Calculations on ordered Hf0.25Ti0.75S2 (#115) with SevenNet-0 (machine-learned potential) yield a volume of 18.4 Å³ per atom.

Calculations on TaZn2 (#194) (+1% biaxial strain parallel to (0001)) with PBE yield a volume of 15.2 Å³ per atom.

With SevenNet-0 (machine-learned potential), we obtain for Li2CdSnS4 (Pmn21) a volume of 23.5 Å³ per atom. Experiment gives it a volume of 22.48 Å³/atom (296 K, diffraction).

Calculations on ordered Hf0.5Zr0.5Se2 (#119) (+0.75% biaxial strain parallel to (001)) with PBEsol yield a volume of 25.5 Å³ per atom.

Calculations on C (#227) with PBE+D4 yield a volume of 5.7 Å³ per atom. In the lab, C (Fd-3m) shows a volume of 5.67 Å³/atom (323 K, diffraction).

Calculations on TiGaO3 (R3c) with PBEsol yield a volume of 10.2 Å³ per atom.

With vdW-DF-cx, we obtain for ordered Mg0.5Zn0.5O (#123) (-0.8% uniaxial deformation along [110]) a volume of 9.7 Å³ per atom.

Calculations on Ta3C2Si (#194) (-1.5% biaxial strain parallel to (0001)) with PET-OMat-S (machine-learned potential) yield a volume of 12.7 Å³ per atom.

Calculations on EuPdPtAs2 (#129) with PBE yield a volume of 19.9 Å³ per atom.

With PBEsol, we obtain for MgRuP2 (R3m) a volume of 20.2 Å³ per atom.

Calculations on HfSSe (#12) with rev-vdW-DF2 yield a volume of 23.4 Å³ per atom.

With PET-OMAD-S (machine-learned potential), we obtain for Rb3TiF7 (P4/mbm) a volume of 17.6 Å³ per atom. Experimentally, it has a volume of 18.28 Å³/atom (diffraction).